* germanium: PET-MAD-S 1.6 (machine-learned potential) mean atomic volume 23.0 Å³ per atom; vs measured: volume = 22.63 Å³/atom (298 K, diffraction)
* gallium phosphide (space group R-3m), pressure: 12 GPa: LDA mean atomic volume 17.6 Å³ per atom; vs measured: GaP (F-43m) at ambient pressure: volume = 20.24 Å³/atom (diffraction)
* CaCuO2 (space group P4/mmm), biaxial ε∥ = +2.4%, (001) plane: MACE-MPA-0 (machine-learned potential) mean atomic volume 12.6 Å³ per atom
* silica (space group C2), biaxial ε∥ = +2%, (001) plane: CHGNet 0.3.0+D3(BJ) (machine-learned potential) mean atomic volume 17.5 Å³ per atom; vs measured: unstrained SiO2 (P3221): volume = 13.03 Å³/atom (diffraction)
* hexagonal diamond Si (space group P63/mmc), -0.5% uniaxial strain along [1-100]: modified Tersoff (force field) mean atomic volume 20.0 Å³ per atom; vs measured: unstrained Si (Fd-3m): volume = 20.02 Å³/atom (diffraction)
* magnesium telluride (space group P6_3mc), +3% uniaxial deformation along [11-20]: PBEsol mean atomic volume 33.6 Å³ per atom
* NiCu (space group Pmmn): MEAM (force field) mean atomic volume 11.4 Å³ per atom
* SrTi2SnO6 (space group P4/mmm): SevenNet-l3i5 (machine-learned potential) mean atomic volume 12.3 Å³ per atom
* ordered Ta0.375Nb0.625N (space group P3m1), biaxial ε∥ = -1.5%, (0001) plane: r²SCAN mean atomic volume 10.6 Å³ per atom
* platinum monogermanide (space group F-43m): PET-OMAD-S (machine-learned potential) mean atomic volume 21.3 Å³ per atom; vs measured: PtGe (Pnma): volume = 16.08 Å³/atom (diffraction)
* TiSiO4 (space group Cmmm): WC mean atomic volume 9.2 Å³ per atom
* CaTe3 (space group P4/mmm): PBE+D3(BJ) mean atomic volume 31.8 Å³ per atom
* zirconium monosulfide (space group P4/nmm), biaxial ε∥ = -2.25%, (001) plane: LDA mean atomic volume 16.7 Å³ per atom; vs measured: unstrained ZrS (P4/nmm): volume = 19.88 Å³/atom (diffraction)
* ZrTaV2Co2 (space group Amm2): PBE mean atomic volume 14.5 Å³ per atom
* cubic BTO, biaxial ε∥ = -1.5%, (001) plane: rigid-ion Morse (force field) mean atomic volume 12.7 Å³ per atom; vs measured: unstrained BaTiO3 (Pm-3m): volume = 12.86 Å³/atom (diffraction)
* thortveitite-type manganese pyrovanadate, +3% uniaxial deformation along [100]: r²SCAN mean atomic volume 12.6 Å³ per atom; vs measured: unstrained Mn2V2O7 (C2/m): volume = 12.85 Å³/atom (diffraction)